Computed values

At the r²SCAN level, SrCo2NbN3 in P21/c shows a density of 5.84 g/cm³, an energy above competing phases of 56 meV/atom, a cohesive energy of 5.28 eV/atom and a states at Fermi level of 0.17 per eV per atom.
According to r2SCAN+rVV10, Sr3SnN in Pm-3m (remark: the magnetic order is undecided) has a net magnetic moment of 0.1 μB/atom.
At the r²SCAN level, Fe4RhPd in P3m1 shows a largest atomic moment of 3.24 μB, a magnetisation of 2.00 T, a size of the spin polarisation at Fermi level of 71 % and a lead of parallel spins over the best other order of 87 meV per magnetic atom.
At the r2SCAN+rVV10 level, Nb3Te4 in P63/m shows a bulk modulus of 66 GPa. Experimentally, Nb3Te4 (P63/m) has a bulk modulus of 70 GPa (synchrotron powder X-ray diffraction in a diamond anvil cell).
At the r2SCAN+rVV10 level, NiAuTe in I4/mmm shows a net magnetic moment of 0.0 μB/atom.
According to GGA-PBEsol, TmTe2 in P4/nmm has a shear modulus of 26.8 GPa and a Young's modulus of 71 GPa.
At the r²SCAN level, ordered Sr0.6Ca0.4O in P63/mmc shows a volume of 16 Å³/atom.
According to r²SCAN, La3Hf4N3 in P312 has a density of 9.51 g/cm³, an energy above competing phases of 137 meV/atom, a cohesive energy of 6.21 eV/atom and a states at Fermi level of 0.53 per eV per atom.
At the r2SCAN+rVV10 level, MoTeSe in Cm shows a calculated band gap of 0.9 eV.
At the HSE level, AlO(OH) in Pca21 shows a calculated band gap of 7.9 eV.
According to r²SCAN, Ba2Cu2Se3 in R-3m has a density of 5.76 g/cm³, an energy above competing phases of 110 meV/atom and a cohesive energy of 4.10 eV/atom.
According to r2SCAN+U+rVV10, FeWO4Cl in P4/nmm has a shear modulus of 18 GPa and a Young's modulus of 49 GPa.